GGA-PBEsol gives orthorhombic La3YBi4 (space group Cmmm, #65) (+2.25% shear, axes [100] and [001]) a computed band gap of 0.00 eV.

DD-r²SCANH predicts that zinc-blende CdS (space group F-43m) has a computed band gap of 2.43 eV. Experimentally, it has a band gap of 2.42 eV (sphalerite, 298 K).

r²SCAN predicts that hexagonal BaNiZn (space group P63/mmc, #194) has a density of states within about 0.2 eV of the Fermi level of 0.490 states/eV per atom, a Drude plasma energy (mean over directions) of 3.803 eV, a Drude plasma energy (in the basal plane) of 3.985 eV, a Drude plasma energy (along c) of 3.410 eV, a resistivity times mean free path, ρλ (mean over directions) of 19.02 10⁻¹⁶ Ω m² and a resistivity times mean free path, ρλ (in the basal plane) of 17.93 10⁻¹⁶ Ω m².

GGA-PBEsol predicts that orthorhombic HfTi2GeO8 (space group Imm2, #44) has an energy of formation of -2.88 eV/atom.

r²SCAN+D3(BJ) predicts that orthorhombic P (space group Amm2, #38) ((001) biaxial strain, ε = -1%) has a volume of 20.8 Å³/atom. Experiment gives unstrained P (Cmce) a volume of 19.03 Å³/atom (293 K, diffraction).

PET-MAD-S 1.6 (machine-learned potential) gives rhombohedral Mg2Pb3S3Se2 (space group R-3m, #166) a volume of 24.1 Å³/atom.

HSE gives tetragonal BaMg2Sb2 (space group I4/mmm, #139) a computed smallest direct gap of 1.251 eV.

GGA-PBEsol gives Zn6S5Te (space group P3m1) an energy of formation of -0.71 eV/atom.

PBEsol+DMFT predicts that Lu2Co2Al (space group Immm) has a largest lasting moment of a d shell in the paramagnet of 0.153 μB, a largest instantaneous moment of a d shell of 1.420 μB and a mass enhancement of the quasiparticles of 1.258.

GGA-PBEsol gives orthorhombic Ga3Al3P4Sb2 (space group Pmm2, #25) a volume of 22.8 Å³/atom.

LAK predicts that CdPbN2 (space group I-42d) has a volume of 17.9 Å³/atom.

r²SCAN predicts that trigonal Cd2Sn2SSe3 (space group P3m1, #156) has a hole mass (harmonic mean over directions) of 0.635 m_e.

LDA predicts that monoclinic InGaAl4N5As (space group Cm, #8) (remark: doubtful: it includes the strain energy of another functional's geometry) has an energy of mixing from Ga2Al4N5As and In2Al4N5As in the Cm structure of -12.55 meV/atom.

HSE gives monoclinic TaMo5 (space group P2/m, #10) (-2% uniaxial deformation along [100]) a density of states within about 0.2 eV of the Fermi level of 0.400 states/eV per atom, an energy relative to the unstrained cell of 5.776 meV/atom and a uniaxial stress, positive in tension of -5.251 GPa.

PET-OMat-S (machine-learned potential) gives orthorhombic BaAg2GaSn (space group Imm2, #44) a bulk modulus of 45 GPa.

r²SCAN predicts that rhombohedral Sc3S2 (space group R-3m, #166) (+6.75% shear, axes [11-20] and [0001]) has a lowest optical phonon at the zone centre (negative if imaginary) of 111.2 cm⁻¹.

GGA-PBEsol gives trigonal Ag2AuSn2 (space group P3m1, #156) (at p = 3 GPa) (remark: doubtful: the cells may differ in a second way, such as a distortion that only some of them made, so their differences needn't come from the stated change; without LO-TO splitting) a top optical phonon of 168 cm-1.

GGA-PBEsol predicts that tetragonal K3InI4 (space group I4/mmm, #139) (+2% uniaxial deformation along [100]) has an energy relative to the unstrained cell of 1.566 meV/atom and a uniaxial stress, positive in tension of 0.570 GPa.

PET-OMAD-S (machine-learned potential) predicts that tetragonal Ga4AlP4As (space group I-4m2, #119) has an energy of formation of -0.41 eV/atom.

SCAN+rVV10 predicts that orthorhombic In3Ga2AsBi4 (space group Imm2, #44) has a computed band gap of 0.00 eV.

HSE gives tetragonal GeO2 (space group I-4, #82) a volume of 17.6 Å³/atom. Measurements on GeO2 (P42/mnm) find a volume of 9.26 Å³/atom (diffraction).

r²SCAN gives rhombohedral Ta2Ti3Ir (space group R-3m, #166) a volume of 16.6 Å³/atom.

r²SCAN predicts that tetragonal MgLa2SiO6 (space group I4/m, #87) ((001) biaxial strain, ε = +2.4%) has a lowest optical phonon at the zone centre (negative if imaginary) of -86.66 cm⁻¹, a mean electronic relative permittivity of 4.360, a long-wavelength refractive index (mean over directions) of 2.088 and a birefringence (extraordinary less ordinary index) of 0.019.

GGA-PBEsol predicts that orthorhombic BiNbO4 (space group Cmc21, #36) ((001) biaxial strain, ε = +2%) (remark: without LO-TO splitting) has a top optical phonon of 859 cm-1. Experimentally, unstrained BiNbO4 (Pnna) has a highest zone-centre phonon of 894 cm⁻¹ (powder, Raman scattering at room temperature).